DFT results

According to r²SCAN, wurtzite-stannite Cu2ZnSnS4 has a K_0 of 76 GPa. As measured, Cu2ZnSnS4 (ordered kesterite, I-4) has a bulk modulus of 74 GPa (300 K, high-pressure powder XRD). According to r²SCAN+rVV10, Ta7NbW4 [Immm] has a K_0 of 239 GPa.